Computed values

compound; symmetry; case; theory; atomic volume [Å3/atom]; expt.
YSc3InN5; R3m; +3.6% biaxial strain in the (0001) plane; PBEsol; 12.7; -
Ni2GeSi; P21; +1% biaxial strain in the (001) plane; PBEsol; 12.0; -
monoclinic In2AlGaO6; #8; (001) in-plane biaxial strain of -0.8%; PBEsol; 11.2; -
hexagonal CdS; #186; -; MACE-MPA-0 (machine-learned potential); 26.3; CdS (F-43m): volume = 24.81 Å³/atom (diffraction)
half-Heusler ScPtSb; #216; -; PBE; 21.8; -
Mg2Zn3CdO6; Cm; -3% uniaxial strain along [010]; SevenNet-0+D3(BJ) (machine-learned potential); 12.6; -
A15 Cr3Ir; -; ε_[110] = -0.8%, uniaxial; PBEsol; 12.1; unstrained Cr3Ir (Pm-3n): volume = 12.71 Å³/atom (diffraction)
rhombohedral PtNiTe2; #160; (0001) in-plane biaxial strain of +2.25%; PBE+D3(BJ); 21.0; -
β-quartz GeO2; #180; -; PBEsol; 16.4; GeO2 (P42/mnm): volume = 9.21 Å³/atom (diffraction)
orthorhombic AgNbO3; #63; ε_[001] = +1%, uniaxial; PET-OMAD-S (machine-learned potential); 12.0; unstrained AgNbO3 (Pbcm): volume = 12.15 Å³/atom (292 K, diffraction)
vacancy-ordered double perovskite Cs2SnCl6; -; -; PET-MAD-S 1.6 (machine-learned potential); 31.9; volume = 30.97 Å³/atom (diffraction)
trigonal Cd3Zn5S8; #156; ε_[1-100] = +3%, uniaxial; SevenNet-l3i5 (machine-learned potential); 22.6; -
tetragonal ZnO; #136; (001) in-plane biaxial strain of +2%; vdW-DF-cx; 12.8; unstrained ZnO (P63mc): volume = 11.90 Å³/atom (293 K, diffraction)
orthorhombic In2AlAsSb2; #44; (100) in-plane biaxial strain of +1.2%; PBE+D4; 31.2; -
rhombohedral SiGe; #166; (0001) in-plane biaxial strain of +1%; PBE; 22.5; -
rhombohedral CdZnSi2O6; #146; ε_[1-100] = +2%, uniaxial; CHGNet 0.3.0 (machine-learned potential); 10.8; -
HfSn3S8; P2/m; +1% biaxial strain in the (001) plane; PBE+D3(BJ); 22.7; -
monoclinic PdPt2NiSi4; #6; -; r²SCAN; 14.3; -
KNa2Mn2F7; I4/mmm; -; PBE+U; 15.2; -
Rb2V8O17; C2/m; -; PBE+U; 13.7; -
trigonal WMoSe3Te; #156; ε_[1-100] = -1.5%, uniaxial; LDA; 20.2; -
tetragonal GaAlBi2; #115; -; WC; 31.9; -
orthorhombic ZrSi3O8; #42; ε_[001] = -2%, uniaxial; rigid-ion Morse (force field); 21.1; -
Sr3PdMnO6; R-3c; -; PBE+U; 14.1; -